V₂Al₅ [P4/mbm, no. 127], (100) facet, 9.0 Å slab by PBEsol -> mean nearest-neighbor separation 2.616 angstrom, film thickness measured between the outermost atomic centers 8.208 angstrom, shortest interatomic distance 2.579 angstrom
Cu2NiSn [Ama2] by MACE-MPA-0 (machine-learned potential) -> volume 13.9 A^3/atom [measured: Cu2NiSn (Fm-3m): volume 13.26 Å³/atom (diffraction)]